Calculated properties

At the LDA level, the (010) facet of Fe-Co-Pd-Ni compound Fe3CoPdNi [Amm2] (7.3 Å thick film) shows a magnetic moment per atom of 1.81 μ_B/atom.
At the LDA level, a 2D slab of vanadium tin sulfide (VSnS4) [C2/m] (2 monolayers) shows a magnetic moment per atom of 0.10 μ_B/atom.
According to PBE, manganese platinum arsenide (MnPtAs) [F-43m] has a magnetic moment per atom of 1.33 μ_B/atom.
According to PBE, the (001) facet of Fe-Ni compound FeNi2 [I4/mmm] (10.6 Å thick film) has a magnetic moment per atom of 1.32 μ_B/atom.
According to WC, alpha-Fe has a magnetic moment per atom of 2.18 μ_B/atom. Experimentally, it has a saturation moment per atom of 2.2 μB (bcc, 0 K).
At the PBE level, a 2D slab of tetragonal FeTe (1L nanosheet) shows a magnetic moment per atom of 0.96 μ_B/atom.
According to PBEsol, the (001) surface of GdN [Fm-3m] (12.2 Å film) has a magnetic moment per atom of 3.50 μ_B/atom.
At the r2SCAN level, the Ni-Fe compound NiFe [C2/m] shows a magnetic moment per atom of 1.72 μ_B/atom. Experiment gives Fe0.5Ni0.5 (alloy, Fm-3m) a saturation moment per atom of 1.69 μB (experimental value quoted from Swartzendruber et al.).
At the PBE level, rutile MoO2 shows a magnetic moment per atom of 0.67 μ_B/atom.
At the r2SCAN level, a (110)-cut slab of Ni-Pd compound NiPd (thickness ≈ 8 Å, indexed as {100} in the underlying cubic cell) shows a magnetic moment per atom of 0.62 μ_B/atom.
According to PBE, the (111) surface of L12 Fe3Ga [Pm-3m] (4.2 Å film) has a magnetic moment per atom of 1.87 μ_B/atom.
At the PBE level, the (10-10) facet of manganese iron telluride (MnFeTe2) [P-3m1] (3.6 Å thick film) shows a magnetic moment per atom of 1.59 μ_B/atom.
At the PBE level, Fe4Ni [C2/m] shows a magnetic moment per atom of 2.18 μ_B/atom. Experiment gives Fe0.8Ni0.2 (alloy) a saturation moment per atom of 2.22 μB.
At the LDA level, the Ru-Co-Cu-Al compound Ru2CoCuAl2 [P2/m] shows a magnetic moment per atom of 0.22 μ_B/atom.
At the HSE06 level, NiAs-type CrTe shows a magnetic moment per atom of 2.00 μ_B/atom. In experiments on it, the saturation moment per atom is 1.15 μB (NiAs type).
At the PBE level, cobalt lithium copper oxide (Co2LiCuO8) [Immm] shows a magnetic moment per atom of 0.43 μ_B/atom.